Simulation summary

compound & symmetry & method & cell volume per atom [Å³/atom] & experiment \\
\hline
rhombohedral Au7Ta6C4 & R-3m, #166 & r2SCAN & 14.9 & - \\
orthorhombic NbRhO4 & Cmmm, #65 & r2SCAN & 11.1 & - \\
monoclinic RuPdSbTe3 & P21, #4 & r²SCAN+rVV10 & 23.8 & - \\
Ba2CoSi & R3m & r2SCAN & 35.9 & - \\
triclinic ZnLiI3 & P1, #1 & r²SCAN+rVV10 & 34.7 & - \\
rhombohedral Pb2Ta2Hf2C3 & R-3m, #166 & r2SCAN & 16.7 & - \\
SrCaTeSe & P4/nmm & r²SCAN+rVV10 & 31.2 & - \\
orthorhombic As2O3 & Pna21, #33 & r2SCAN & 16.6 & As2O3 (P21/c): volume = 15.30 Å³/atom (diffraction) \\
orthorhombic Ti3HfGe4Sb4 & Pmma, #51 & r2SCAN & 19.3 & - \\
tetragonal Zn3Si2P2Se4 & I-42d, #122 & r2SCAN & 21.5 & - \\
triclinic Bi7Ba7O18 & P-1, #2 & r²SCAN+U & 18.5 & - \\
CuAlSi2TeSe5 & P2 & r²SCAN+rVV10 & 24.0 & - \\
rhombohedral Nb2Ba3O8 & R-3, #148 & r2SCAN & 17.5 & Nb2Ba3O8 (R-3m): volume = 17.29 Å³/atom (diffraction) \\
triclinic VTa3Sb12O32 & P1, #1 & r2SCAN & 13.2 & - \\
CsLi3Ba4Sb3 & P-6m2 & r²SCAN+rVV10 & 41.0 & - \\
cubic Ga26LaAs27 & F-43m, #216 & r²SCANh & 23.2 & - \\
hexagonal Al9Nb2Zr4Mg2Sc2 & P-6m2, #187 & r2SCAN & 18.5 & - \\
Ni7V16O48 & P-1 & r²SCAN+U & 11.0 & - \\
trigonal Ba5Sb4Te3 & P-3m1, #164 & PBEsol & 38.6 & - \\
orthorhombic KAs & Cmcm, #63 & HSE06+D3 & 28.1 & KAs (P212121): volume = 31.13 Å³/atom (293 K, diffraction) \\
hexagonal Bi4Sn4AlTi15Cs & P-6m2, #187 & r²SCAN+rVV10 & 22.2 & - \\
rhombohedral Al2ZnO4 & R3m, #160 & HSE06 & 9.4 & Al2ZnO4 (Fd-3m): volume = 9.44 Å³/atom (diffraction) \\
trigonal W4Ti14B4C17 & P-3m1, #164 & r2SCAN & 9.9 & - \\
LaAlN2 & P21/c & r2SCAN & 14.7 & - \\